DFT results

compound	symmetry	system	theory	remark	result	experiment
NbW3	Fm-3m, cubic	-	mBEEF	-	electronic DOS in a window of about ±0.2 eV centered on the Fermi energy 0.403 states/eV per atom; ⟨vF⟩ 8.401 10⁵ m/s	-
SrPd4In	F-43m, cubic	-	r2SCAN-L	-	electronic DOS in a window of about ±0.2 eV centered on the Fermi energy 0.444 states/eV per atom	-
Nb4CN	Cmmm, orthorhombic	at the lattice parameters of Hf4CN	DFT-r2SCAN	-	calculated energy band gap 0.00 eV	-
WMoRuPt	Pmmm, orthorhombic	-	vdW-DF-cx	-	electronic DOS in a window of about ±0.2 eV centered on the Fermi energy 0.584 states/eV per atom; ⟨vF⟩ 5.714 10⁵ m/s	-
Rb2LiBi	Cmcm, orthorhombic	+2% (001) biaxial strain, out-of-plane dimension fixed	r2SCAN+SOC	-	energy difference ΔE with respect to the unstrained lattice 2.861 meV per atom; mean in-plane normal stress in the tension-positive convention 0.523 GPa	-
B3 BeSe	-	-	DFT (LDA)	-	low-frequency dielectric constant 7.6	-
PtGe2	Fm-3m, cubic	-	rMS-RPBEl	-	volume 18.1 Å³/atom	PtGe2 (Pnnm): volume = 17.39 Å³/atom (diffraction)
Al6GaP3As4	R3m, rhombohedral	-	DFT-r2SCAN	-	volumetric mass density 3.392 g/cm^3; mean nearest-neighbour distance 2.403 Å; a 3.952 Å; lattice parameter c 67.78 Å; Al-site bond length averaged over the 4 nearest neighbours 2.421 Å	-
TlMgInCl6	P312, trigonal	-	PET-MAD-S 1.6 (machine-learned potential)	-	volume 29.6 Å³/atom	-
SbNO	P32, trigonal	-	DFT-PBEsol	-	volume 16.5 Å³/atom	-
HfZr2As4	I-42d, tetragonal	-	DFT-r2SCAN	-	volumetric mass density 8.117 g/cm^3; mean nearest-neighbour distance 2.764 Å; a 8.142 Å; lattice parameter c 8.154 Å; avg. distance from Hf to its 8 NNs 2.807 Å; avg. distance from Zr to its 8 NNs 2.827 Å	-
ordered Ba0.5Sr0.25Ca0.25CO3	Pm, monoclinic	-	DFT-r2SCAN	doubtful	harmonic mean of the directional hole effective masses 2.675 m_0	-
Ba2LaRuO6	R-3, rhombohedral	-	r2SCAN+SOC	not the ground state	largest atomic spin magnetic moment 2.085 μB; maximum absolute m_orb over all atomic sites 0.024 μB	Ba2LaRuO6 (P-1): ordered moment = 1.96 μB (powder, for Ru, neutron diffraction)
BaInPdCd	R3m, rhombohedral	-	HSEsol	-	volume 28.0 Å³/atom	-
Ag7Si	Fm-3m, cubic	-	WC	-	electronic DOS in a window of about ±0.2 eV centered on the Fermi energy 0.246 states/eV per atom	-
Li2H4O2BrI	Pmm2	-1% uniaxial strain along [001]	DFT-r2SCAN	-	first-shell Li bond distance (max.) 2.046 Å; strain averaged over the two transverse directions 0.321 %	-